Calculated properties

| formula | symmetry | system | observed | theory | remark | result |
|---|---|---|---|---|---|---|
| cubic GePtZr | F$\bar{4}$3m | biaxial ε$_{∥}$ = +2%, (111) plane | - | PBEsol | - | longitudinal acoustic velocity (polycrystalline average) 4.708 km s⁻¹; transverse sound velocity v$_{t}$ of the polycrystalline aggregate 2.462 km s⁻¹; Θ$_{D}$ (elastic) 303.9 K |
| tetragonal AsB$_{2}$Sb | P$\bar{4}$m2 | 8 GPa | - | PBEsol | - | average volume per atom 14.8 Å3/atom |
| rhombohedral InN$_{2}$Sc | R3m | 5 GPa | - | PBEsol | - | calculated minimum vertical band gap 1.445 eV |
| B1 tantalum monocarbide | - | 10 GPa | TaC (Fm-3m) at ambient pressure: electron–phonon coupling constant = 0.62 | PBEsol | - | electron-phonon coupling strength λ 0.699; mean free path of electrons at 300 K 5.422 nm |
| hcp La | P63/mmc | at 2 GPa | - | PBE | doubtful | ⟨v$_{F}$⟩ 3.327 10⁵ m/s |
| tetragonal CdPbSe$_{2}$ | P$\bar{4}$m2 | - | - | r2SCAN | - | average volume per atom 34.1 Å3/atom |
| trigonal AlAs$_{3}$BGa | P3m1 | biaxial ε$_{∥}$ = +3%, (11$\bar{2}$0) plane | - | PBEsol | - | (11$\bar{2}$0) out-of-plane strain -1.523 % |
| hexagonal boron nitride (BN) | P6$_{3}$/mmc | - | BN (F-43m): volume = 5.91 Å³/atom (diffraction) | GFN1-xTB (tight binding) | - | average volume per atom 5.6 Å3/atom |